Compound, Space group, Case, Functional, Remark, Result, measured
K2AuCuTe2, C2/m, -, HSE06, -, enthalpy of formation -0.7 eV/atom, -
monoclinic Na3CrH6, C2/m, -, PBEsol, -, electron band mass 0.87 m_0, -
RbKPb2Sb2, P3m1, -, HSE06, -, enthalpy of formation -0.4 eV/atom, -
OsN3O3Br, P63mc, -, HISS, doubtful, hole eff. mass (directional harmonic avg.) 2.927 m_0, -
21H-silicon carbide, P3m1, +1.5% equibiaxial strain in (0001), EDIP (force field), -, volume 11 Å3/atom, unstrained SiC (R3m): volume = 10.35 Å³/atom (diffraction)
Ta2O5, C2/m, "+2.4% uniaxial strain along [100], other dimensions held", DD-r²SCANH, -, calculated electronic band gap 5.6 eV, unstrained Ta2O5 (phase not stated): band gap = 4.0 eV
MgZn2O3, P-3m1, -, MACE-MPA-0 (machine-learned potential), -, volume 10 Å3/atom, -
TaMnIrNi, Pmmm, -, PBEsol, -, volume 13 Å3/atom, -